Calculated properties

Calculations on Cu2PdWTe4 (space group P-42m) with DFT (r2SCAN) yield a crystallographic density D_x of 7.30 g/cm3, a signed distance to the hull of all other phases (positive above) of 8 meV atom⁻¹ and a cohesive energy of 3.78 eV/atom.
Calculations on WSe2O7 (space group P1) with r2SCAN+rVV10 yield a net spin moment of 0.00 μB per atom.
Calculations on AgFeSe2 (space group Pna21) with DFT (r2SCAN) yield an effective hole mass m_h* along the direction of largest mass of 1.04 m0, an energy separation to the next band at the valence band maximum of 0.67 eV, a smallest vertical gap to the next band up among states near the conduction band edge of 0.00 eV and a minimum VB1–VB2 splitting over states near the VBM of 0.52 eV.
With DFT (r2SCAN), we obtain for BaB2C6 (space group Cm) a crystallographic density D_x of 3.17 g/cm3, a cohesive energy of 6.93 eV/atom and a total density of states (TDOS) at E_F of 0.026 per eV per atom.
Calculations on Pb2OS (space group P21/m) with r2SCAN+rVV10 (remark: without LO-TO splitting) yield an ω_max(Γ) of 378 cm^-1.
Calculations on platinous iodide (PtI2) (space group C2/m) (temperature: 300, doping: 19) with a relaxation time of 10 fs in r2SCAN with spin-orbit coupling yield a maximum n-type power factor at room temperature (τ = 10 fs) of 21.3 μW/(cm K²) and a peak thermoelectric power factor (PF) for holes at room temperature with a constant relaxation time of 10 fs of 12.2 μW/(cm K²).
Calculations on SrPbTi2O6 (space group I4mm) with r2SCAN, averaged at 300 K yield an average effective mass of holes of 1.05 m0.
Calculations on Zr2Ni3Si4 (space group Cmce) with DFT (r2SCAN) yield a V/N of 13.5 Å³/atom.
Calculations on potassium hexafluoroiodate(V) (KIF6) (space group R-3) with r2SCAN+rVV10 yield a net spin moment of 0.00 μB per atom.
Calculations on LaPdSiH (space group P4/nmm) with DFT (r2SCAN) yield a crystallographic density D_x of 6.59 g/cm3, a signed distance to the hull of all other phases (positive above) of 26 meV atom⁻¹, a cohesive energy of 4.62 eV/atom and a total density of states (TDOS) at E_F of 0.46 per eV per atom.
With DFT (r2SCAN), we obtain for Tl4V2O7 (space group R-3m) a crystallographic density D_x of 5.72 g/cm3, a signed distance to the hull of all other phases (positive above) of 58 meV atom⁻¹ and a cohesive energy of 4.70 eV/atom. Measurements on Tl4V2O7 (phase not stated) find a density of 8.21 g/cm³ (292 K).
Calculations on Ir4ZnAl3 (space group Im-3m) with DFT (PBEsol) yield a crystallographic density D_x of 14.24 g/cm3 and a total density of states (TDOS) at E_F of 0.15 per eV per atom.
With DFT (PBE), we obtain for LuAuSe2 (space group Pnnm) an E_f of -1.07 eV/atom.
With DFT (r2SCAN), we obtain for Li4Au2InGe (space group P-4m2) a bandwidth of hyperbolic dispersion of 0.00 eV, a metric chroma (C*) of 45, a L* of 87, an a* value of -5, a b* of 45 and a minimum principal-axis plasma energy ħω_p,min of 5.36 eV.
With DFT (r2SCAN), we obtain for LiNiRuGe (space group P42/mmc) an E_f of -0.29 eV/atom.
With DFT (r2SCAN), we obtain for Ti2B2N (space group P-6m2) a V/N of 8.9 Å³/atom.
With optB86b-vdW, we obtain for rubidium tetrachlorocuprate(II) (Rb2CuCl4) (space group Cmce) an E_f of -1.56 eV/atom.
Calculations on cadmium hexafluorozirconate (CdZrF6) (space group Fm-3m) with DFT (r2SCAN) yield an E_f of -3.44 eV/atom.
Calculations on Li7Lu2Ir3 (space group P4/mmm) (wavelength: 633, thickness: 10) with PBEsol, from the optical spectrum yield a Drude plasma energy ħω_p of 4.71 eV.
With rev-vdW-DF2, we obtain for sodium tellurate(IV) (Na2TeO3) (space group P21/c) an E_f of -1.60 eV/atom. As measured, it has a formation enthalpy of -1003 kJ/mol.
Calculations on rhombohedral LaGaO3 (space group R-3c) (temperature: 300) with DFT (r2SCAN) yield a fractional four-phonon contribution to the inverse lifetime of heat-carrying phonons at room temperature from Boltzmann transport theory at the r2SCAN level of 18 % and a phonon mean free path at 50% cumulative lattice thermal conductivity at room temperature (BTE, r2SCAN) of 2.8 nm.
With DFT (PBE), we obtain for Ca2Cd3 (space group P4/mbm) (wavelength: 633, thickness: 10) a minimum principal-axis plasma energy ħω_p,min of 4.94 eV, a power reflection coefficient at 633 nm of 69 %, a quasi-static Q_LSPR (−ε_1/ε_2) at 633 nm of 1.13, a L* of 84, an a* value of 5 and a b* of 3.
With DFT (r2SCAN), we obtain for LuPd2Al (space group Fm-3m) a bandwidth of hyperbolic dispersion of 0.00 eV, a metric chroma (C*) of 37, a L* of 83, an a* value of -3, a b* of 36 and a minimum principal-axis plasma energy ħω_p,min of 6.23 eV.
With r2SCAN, Reuss's bound at 300 K, we obtain for AlB2-type magnesium diboride a B_R (300 K, r2SCAN) of 141.8 GPa. Experimentally, it has a bulk modulus of 155 GPa (hexagonal MgB2 (AlB2 type), powder, 300 K, synchrotron x-ray diffraction in diamond anvil cell).